DFT results

Crystal	Space group	Case	Theory	Remark	Result	expt.
In₂AlN₃(100)	Cmc2₁	15.3 Å thick layer	LDA	-	VBM depth below vacuum 5.61 eV	-
MgCd₄S₄Te	I-4m2	-	PET-OMat-S+D3(BJ) (machine-learned potential)	without LO-TO splitting	highest Γ-point phonon frequency 347 cm-1	-
InAl₂AsSb₂	I-4m2	-	HSE06@PBE	-	calculated E_g (direct) 1.088 eV	-
Sn₂SiGeO₈	Immm	-	PBEsol	-	atomic volume 10.4 Å3/atom	-
AlCu	P-1	substitutional Ag impurity at the Cu site (Ag_Cu) (site 1 of 3), 20% Ag substitution	PBEsol	-	mean density of states in a window of roughly ±0.4 eV centred on E_F 0.215 states/eV per atom	-
layered Li₂MnO₃	-	neutral missing Li atom (V_Li) (site 1 of 3), supercell size: 36 atoms	LDA	doubtful	total spin moment m_s of the cell 0.001 Bohr magnetons; maximum site-projected spin moment 2.390 Bohr magnetons	-
SnPb₅Cd₂Se₂Te₆	Fmmm	-	optB88-vdW	doubtful: it includes the strain energy of another functional's geometry	ΔH_f -0.39 eV atom⁻¹	-
LuAl₃O₆	R3	neutral missing Lu atom (V_Lu), supercell size: 40 atoms	PBEsol	-	total spin moment m_s of the cell 3 Bohr magnetons; maximum site-projected spin moment 0.382 Bohr magnetons	-
pyrite-type gold diantimonide	-	substitutional Sn impurity at the Sb site (Sn_Sb), 12.5% Sn substitution	PBEsol	-	mean density of states in a window of roughly ±0.4 eV centred on E_F 0.403 states/eV per atom	-
Zn₂PI(11-20)	R3m	6.0 Å thick layer	HSE06@PBE	-	calculated band-gap energy 2.83 eV	-
GaB₂As₃	P3m1	-	vdW-DF	-	mean density of states in a window of roughly ±0.4 eV centred on E_F 0.058 states/eV per atom	-
AlGa₂As₂Sb	P1	-	PBE	-	crystal density 4.703 g/cc; average nearest-neighbour interatomic distance 2.520 angstrom; unit-cell parameter a 7.231 angstrom; lattice parameter b 7.236 angstrom; c lattice constant 7.236 angstrom; mean separation ⟨d⟩ between gallium and its 4 closest neighbors 2.562 angstrom	-
Co₃NiSi₄	R3	neutral missing Si atom (V_Si) (next to 6 Co, 1 Ni and 6 Si), supercell size: 32 atoms	PBEsol	doubtful: the average over energy may be far from the value at the Fermi level itself, and can even change the other way	mean density of states in a window of roughly ±0.4 eV centred on E_F 0.356 states/eV per atom	-
europium iron arsenide (EuFe₂As₂)	I4/mmm	-	r²SCAN	-	net spin moment 2.16 μB/atom	EuFe2As2 (Fmmm): saturation moment per atom 1.4 μB (in a saturating field, along c, 2 K, SQUID magnetometry)
dhcp aluminium	-	-	r²SCAN	-	mean density of states in a window of roughly ±0.4 eV centred on E_F 0.377 states/eV per atom	-
InGaAlP₃	P3m1	substitutional Zn impurity at the Ga site (Zn_Ga) (site 1 of 2), site fraction 1/6	PBE+D3(BJ)	doubtful: it includes the strain energy of another functional's geometry	substitution energy 0.98 eV	-